Calculated properties

GdMoO4 [#141] was studied in DFT-PBEsol, where its lattice constant a equals 7.279 Å, its lattice constant c equals 6.600 Å, its density equals 6.025 g/cm³ and its mean distance to the nearest neighbour equals 1.901 Å.
CaSiF6 [#148] was studied in hybrid DFT (HSE06) (remark: doubtful: two programs disagree under PBEsol), where its lattice constant a equals 5.500 Å. In experiments on it, a = 5.35, c = 13.583 Å (laboratory powder X-ray diffraction).
Within DFT (r2SCAN), Cu3IrIn8 [Pm-3m] is found to have a lattice constant a of 6.315 Å, a density of 8.582 g/cm³ and a mean distance to the nearest neighbour of 2.734 Å.
ScSiGeTaO8 [#119] was studied in DFT (r2SCAN), where its lattice constant a equals 6.557 Å, its lattice constant c equals 6.053 Å, its density equals 5.802 g/cm³, its mean distance to the nearest neighbour equals 1.747 Å, its shortest distance from Ge to its first shell of neighbours equals 1.733 Å and its longest distance from Ge to its first shell of neighbours equals 1.733 Å.
ordered Cd0.5Hg0.5S [#33] (-0.75% biaxial strain in the (001) plane) was studied in hybrid DFT (HSE06), where its lattice constant a equals 7.186 Å, its lattice constant b equals 8.291 Å, its lattice constant c equals 6.853 Å, its density equals 6.135 g/cm³, its mean distance to the nearest neighbour equals 2.543 Å and its shortest distance from Hg to its first shell of neighbours equals 2.556 Å.
Within hybrid DFT (HSE06), CuV2O6 [#2] is found to have a lattice constant a of 3.596 Å, a lattice constant b of 5.068 Å, a lattice constant c of 6.794 Å, a density of 3.668 g/cm³, a mean distance to the nearest neighbour of 1.718 Å and a shortest distance from V to its first shell of neighbours of 1.629 Å. Experiment gives it a = 9.168, b = 3.543, c = 6.478 Å (triclinic, crystal structure determination, on the paper's own axes).
Within DFT-PBEsol, Ti2Cu3 [#139] (+1% biaxial strain in the (001) plane) is found to have a lattice constant a of 3.122 Å, a lattice constant c of 13.81 Å, a density of 7.068 g/cm³, a mean distance to the nearest neighbour of 2.583 Å, a shortest distance from Cu to its first shell of neighbours of 2.533 Å and a longest distance from Cu to its first shell of neighbours of 3.122 Å. In the lab, unstrained Ti2Cu3 (I4/mmm) shows a = 3.14, c = 13.962 Å (diffraction).
paraelectric thiourea (CH4N2S) was studied in HSE06+D3, where its lattice constant a equals 7.442 Å, its lattice constant b equals 8.490 Å, its density equals 1.461 g/cm³, its mean distance to the nearest neighbour equals 1.139 Å, its shortest distance from S to its first shell of neighbours equals 1.703 Å and its longest distance from S to its first shell of neighbours equals 1.703 Å. In the lab, it shows a = 7.657, b = 8.588, c = 5.485 Å (diffraction, on the paper's own axes).
YRh2Zn3 [#191] was studied in DFT (r2SCAN), where its lattice constant a equals 5.246 Å, its lattice constant c equals 4.153 Å, its density equals 8.236 g/cm³ and its mean distance to the nearest neighbour equals 2.646 Å.
Within DFT (r2SCAN), In2SnC [P63/mmc] is found to have a lattice constant a of 3.524 Å, a lattice constant c of 14.78 Å, a density of 7.530 g/cm³ and a mean distance to the nearest neighbour of 2.582 Å.
Ge2Si5C [P3m1] (at 3 GPa) was studied in DFT (r2SCAN), where its lattice constant a equals 3.653 Å, its lattice constant c equals 12.20 Å, its density equals 3.505 g/cm³, its mean distance to the nearest neighbour equals 2.180 Å, its shortest distance from C to its first shell of neighbours equals 1.908 Å and its longest distance from C to its first shell of neighbours equals 1.908 Å.
Within DFT (r2SCAN), Be2HgZn2Se5 [#160] (-0.75% uniaxial strain along [11-20]) is found to have a lattice constant a of 3.921 Å, a lattice constant c of 49.05 Å, a density of 5.708 g/cm³, a mean distance to the nearest neighbour of 2.350 Å, a shortest distance from Hg to its first shell of neighbours of 2.598 Å and a longest distance from Hg to its first shell of neighbours of 2.620 Å.
Within hybrid DFT (HSE06), Mg2AlSbN4 [#31] (-0.75% uniaxial strain along [001]) is found to have a lattice constant a of 6.491 Å, a lattice constant b of 5.851 Å, a lattice constant c of 5.237 Å, a density of 4.231 g/cm³, a mean distance to the nearest neighbour of 1.943 Å and a shortest distance from Mg to its first shell of neighbours of 2.053 Å.